Computed values

LaZr2Ir2 (I4/mmm) | DFT-HSE06 | lowest zone-centre optic mode frequency (negative when imaginary) 73.82 cm^-1
HfW2O8 (P-3m1), +1.6% biaxial strain in the (0001) plane | rVV10 (remark: doubtful: it relaxed to a cell whose proportions differ from the given one's by over 8%) | lowest zone-centre optic mode frequency (negative when imaginary) 56.47 cm^-1
WMoS4 (P-6m2), -3% uniaxial strain along [11-20], other dimensions held | r2SCAN+D3(BJ) | computed band-gap energy 1.0 eV [observed: unstrained WMoS4 (alloy, P63/mmc): band gap 1.4 eV (photoluminescence at ambient conditions)]
MgZr<sub>2</sub>Au (No. 99) | DFT-r2SCAN | DOS within ~0.2 eV of E<sub>F</sub> 0.455 states/eV per atom | average Fermi velocity 4.630 10⁵ m/s | intraband plasma frequency ω<sub>p</sub> (isotropic average) 3.978 eV | ħω_p,ab 4.022 eV | ħω_p,c 3.887 eV | product of resistivity and electron mean free path, averaged over directions 19.16 10⁻¹⁶ Ω m²
Ti<sub>2</sub>TaMo<sub>3</sub> (No. 35) | r2SCAN+SOC | DOS within ~0.2 eV of E<sub>F</sub> 1.152 states/eV per atom
BaAs (No. 187) | PET-OMAD-S (machine-learned potential) | bulk modulus B 32 GPa
WSi (No. 129), +2% uniaxial strain along [100] | PET-OMAD-S (machine-learned potential) | strain-induced change in total energy 3.489 meV atom⁻¹ | uniaxial stress (tension positive) 4.049 GPa
NaCd<sub>2</sub>GaSe<sub>4</sub> (No. 31) | DFT-PBEsol | heat of formation -0.7 eV atom⁻¹
GaAl7As8 (P3m1) | DFT-r2SCAN | lowest zone-centre optic mode frequency (negative when imaginary) 35.07 cm^-1 | lattice thermal conductivity (κ<sub>xx</sub> + κ<sub>yy</sub> + κ<sub>zz</sub>)/3 at 300 K 50.99 W/(m·K) | phonon thermal conductivity κ<sub>ph</sub> in the plane normal to c at 300 K 59.07 W/(m·K) | c-axis lattice thermal conductivity at 300 K 34.83 W/(m·K) | mean phonon thermal conductivity κ<sub>ph</sub> at 300 K, excluding phonon-isotope scattering 51.29 W/(m·K)
SrCaAu2Ga2 (P-3m1), +0.75% uniaxial strain along [1-100] | mBEEF | computed band-gap energy 0.0 eV
tantalum digermanide (No. 140) | sX-LDA | computed band-gap energy 0.0 eV [observed: TaGe2 (C40, P6222): band gap 0 eV (a metal, no gap)]
Sc4AlN5 (I4/m) | DFT-PBEsol (remark: doubtful: the gap is so narrow that the bands may be inverted) | reciprocal of the direction-averaged inverse hole effective mass 0.378 m0
δ-Al3Ni2 (P-3m1), +0.75% shear strain between [0001] and [11-20] | DFT-PBEsol (remark: without LO-TO splitting) | highest optical phonon frequency at Γ 385 cm^-1
Ti<sub>3</sub>Cu<sub>2</sub>Pd (No. 123), on the lattice of Ti3Ir2Pd | WC | computed band-gap energy 0.0 eV
Ir<sub>2</sub>RhAl<sub>3</sub> (No. 65) | DFT-HSE06 | average volume per atom 13 Å³/atom
InAlN2 (P3m1) | evGW0@r2SCAN | computed band-gap energy 2.2 eV [observed: Al0.5In0.5N (alloy, wurtzite, P63mc): optical gap 2.56 eV (film, sputtered on sapphire, degenerate n-type 10^20-10^21 cm-3, Burstein-Moss shifted)]